First-principles data

[GW (G0W0 from PBE)] tetragonal SrSnZr2O6 [P4/mmm]: computed direct band gap = 3.854 eV
[PBE+D3(BJ)] Te [C2/m]: θ_D^el = 132.6 K; vs experiment: Te (P3121): Debye temperature = 153.15 K
[GGA-PBE] tetragonal ordered Ba0.5Sr0.5F2 [P4/mmm], ε_biax = +2% in the (100) plane: cell parameter along the c axis = 6.229 Å, D_calc = 4.373 g cm⁻³, average nearest-neighbor distance ⟨d_NN⟩ = 2.607 Å, minimum distance from Ba to its nearest neighbors = 2.680 Å, largest Ba–ligand distance in the first coordination shell = 2.724 Å, out-of-plane strain normal to (100) = -1.728 %
[PBE+D3(BJ)] trigonal NbWS3Se [P3m1]: mean atomic volume = 19 Å3/atom
[SCAN] GeSb2Se4, two-dimensional crystal: computed direct band gap = 0.522 eV
[SevenNet-l3i5 (machine-learned potential)] monoclinic InGa5N6 [Cm], (001)-plane biaxial strain: -1.5%, cell clamped out of plane: elastic strain energy = 6.768 meV per atom, average in-plane normal stress (+ tensile, − compressive) = -6.016 GPa
[GGA-PBE] trigonal ordered Mg0.75Zn0.25O [P-3m1], P-3m1-ordered, unlike-pair fraction 25%: heat of formation = -2.4 eV/atom
[GW (G0W0 from PBE)] In2AlP2As [Imm2]: computed direct band gap = 1.754 eV
[GGA-PBE] monoclinic NaLiTiCoO4 [Cm], +4.5% [001]/[010] shear strain (remark: doubtful): max. atomic spin moment m_s = 2.536 Bohr magnetons
[DFT-LDA] hexagonal aluminum nitride (AlN) [P63/mmc]: CBM effective mass = 0.29 m0
[DFT-LDA] trigonal Zr3Fe6Sn2C [P-3m1]: computed VBM–CBM gap = 0.0 eV
[PET-MAD-S 1.6 (machine-learned potential)] orthorhombic InGa2N2As [Imm2] (remark: without LO-TO splitting): highest Γ-point phonon frequency = 557 cm⁻¹
[DFT-LDA] hexagonal NiFe [P-6m2], uniaxially strained by -1.6% along [1-100]: net spin moment = 1.4 Bohr magnetons per atom; vs experiment: unstrained Fe0.5Ni0.5 (alloy, Fm-3m): saturation moment per atom = 1.65 μB (magnetisation)
[PET-OMAD-S (machine-learned potential)] orthorhombic Hf2TiCN2 [Imm2]: compression modulus = 239 GPa
[r²SCAN] monoclinic ScGaAl2Sb4 [Cm] (remark: doubtful): CBM effective mass = 0.31 m0
[HSE06@PBE] monoclinic InGaAl2O6 [Cm], +2.25% [001]/[010] shear strain: computed VBM–CBM gap = 3.9 eV
[GGA-PBEsol] rhombohedral Co3SeSn2Te [R3m], ε_biax = -4.5% in the (10-10) plane: cell parameter along the c axis = 13.48 Å, D_calc = 9.137 g cm⁻³, average nearest-neighbor distance ⟨d_NN⟩ = 2.360 Å, minimum distance from Te to its nearest neighbors = 2.373 Å, largest Te–ligand distance in the first coordination shell = 2.379 Å, out-of-plane strain normal to (10-10) = 4.428 %
[GGA-PBEsol] 27R-SiC [R3m], +3% uniaxial strain along [0001]: mean atomic volume = 11 Å3/atom; vs experiment: unstrained SiC (27-layer polytype, R3m): volume = 10.34 Å³/atom (diffraction)
[LDA (VWN)] tetragonal Zr2Ag [I4/mmm], uniaxially strained by -1% along [100]: electronic DOS in a window of about ±0.2 eV centered on the Fermi energy = 0.671 states/eV per atom, average v_F = 4.002 10⁵ m/s
[HSE] rhombohedral zinc metastannate (ZnSnO3) [R3m]: computed direct band gap = 1.215 eV; vs experiment: ZnSnO3 (R-3): optical gap = 3.7 eV (at an unstated temperature, by optical absorption)
[GGA-PBEsol] CaMgAsBr [Pmm2]: mean atomic volume = 32 Å3/atom
[r2SCAN+D3(BJ)] hexagonal AlB5N6 [P-6m2]: computed VBM–CBM gap = 3.0 eV
[PET-OMat-S (machine-learned potential)] monoclinic PtPd2NiSi4 [Pm] (remark: without LO-TO splitting): highest Γ-point phonon frequency = 395 cm⁻¹
[RPBE] L12 NbRu3: electronic DOS in a window of about ±0.2 eV centered on the Fermi energy = 1.175 states/eV per atom, average v_F = 4.678 10⁵ m/s
[GGA-PBEsol] tetragonal WSO6 [I4/mmm], under 7.5 GPa: computed direct band gap = 1.239 eV
[PET-MAD-S 1.6+D3(BJ) (machine-learned potential)] hexagonal indium monotelluride (InTe) [P63/mmc], ε_biax = -2.4% in the (0001) plane: lowest optical phonon frequency at Γ (imaginary shown as negative) = 16.24 cm⁻¹
[PBE0@PBE] cubic barium fluoride: computed VBM–CBM gap = 9.7 eV; vs experiment: band gap = 10.5 eV
[GGA-PBEsol] Hf2Te2P, two-dimensional crystal, same cell size and shape as Ti2Te2P: electronic DOS in a window of about ±0.2 eV centered on the Fermi energy = 0.487 states/eV per atom
[GGA-PBEsol] SrPbSn2O6 [P4/mmm]: D_calc = 7.738 g cm⁻³, average nearest-neighbor distance ⟨d_NN⟩ = 2.200 Å, lattice parameter a = 4.070 Å, cell parameter along the c axis = 8.140 Å, avg. NN distance at the Sr site (12 neighbors) = 2.860 Å
[PET-MAD-S 1.6 (machine-learned potential)] orthorhombic NbPtSi2 [Pmmm]: mean atomic volume = 15 Å3/atom
[PBE+D3] CuAu-ordered copper indium telluride: mean atomic volume = 31 Å3/atom; vs experiment: CuInTe2 (I-42d): volume = 29.33 Å³/atom (diffraction)
[GGA-PBE] PbSnCl4, two-dimensional crystal, uniaxially strained by +1% along a shortest lattice vector: lattice parameter a = 4.381 Å, b lattice parameter = 7.491 Å, average nearest-neighbor distance ⟨d_NN⟩ = 2.901 Å, thickness t measured between outermost atomic centres = 2.978 Å, minimum distance from Sn to its nearest neighbors = 2.888 Å, largest Sn–ligand distance in the first coordination shell = 2.904 Å